With HSE06, we obtain for the Pd7Pt2 (11-20) surface (space group No. 162) (film thickness 4.8 Å) a calculated band gap of 0.00 eV.
Calculations on a (0 1 0) slab of silver indium telluride (AgInTe2) (space group No. 33) (film thickness 9.1 Å) with HSE06 yield a calculated band gap of 1.93 eV. In the lab, bulk AgInTe2 (chalcopyrite, I-42d) shows a band gap of 0.96 eV.
With HSE06, we obtain for Bi2Ca4SrO2 (space group No. 25) a calculated band gap of 1.20 eV.
Calculations on Fe2NiPt (space group P4/mmm) with PBEsol+DMFT yield a calculated band gap of 0.00 eV.
Calculations on the (110) surface of LaScAl2 (space group P4/mmm) (5.0 Å film) with r²SCAN+SOC yield a calculated band gap of 0.00 eV.
Calculations on a (0 0 1) slab of lanthanum vanadate (LaVO4) (space group No. 88) (film thickness 14.8 Å) with HSE06 yield a calculated band gap of 4.62 eV. When LaVO4 (P21/c) is measured, the optical gap is 3.4 eV (roughly, from a Tauc plot that assumes an indirect gap, at room temperature, by diffuse reflectance, on a polycrystal).
With HISS, we obtain for an isolated sheet of Sn3HfS5Se3 (space group No. 6) (2-layer) a calculated band gap of 1.34 eV.
Calculations on the (110) surface of RhPtGe (space group F-43m) (6.1 Å film) with MS-PBEl yield a calculated band gap of 0.00 eV.
Calculations on Pt8Mg (space group No. 139) with HISS yield a calculated band gap of 0.00 eV.
With HSE06, we obtain for the (101) surface of MnRh2Al3 (space group P4/mmm) (11.2 Å film) a calculated band gap of 0.00 eV.
With r²SCAN, we obtain for the (100) surface of BeCd3S4 (space group I-42m) (5.6 Å film) a calculated band gap of 0.84 eV.
Calculations on the FrSeO2F (0 1 0) surface (space group No. 11) (film thickness 13.2 Å) with sX-LDA yield a calculated band gap of 4.85 eV.
Calculations on silicon carbide (SiC) (space group No. 38) with LDA yield a calculated band gap of 0.30 eV. Experimentally, SiC (6H, P63mc) has a band gap of 3.0 eV (300 K).
Calculations on CuAlSe2 (space group P42/m) with HSE12 yield a calculated band gap of 3.97 eV. Experimentally, CuAlSe2 (chalcopyrite, I-42d) has a band gap of 2.65 eV (110 K, direct).
Calculations on the Li4OBr2 (1 0 0) surface (space group No. 139) (film thickness 3.9 Å) with HSE12s yield a calculated band gap of 5.27 eV.
Calculations on TiZnGa (space group P63/mmc) with GGA-PBEsol yield a calculated band gap of 0.00 eV.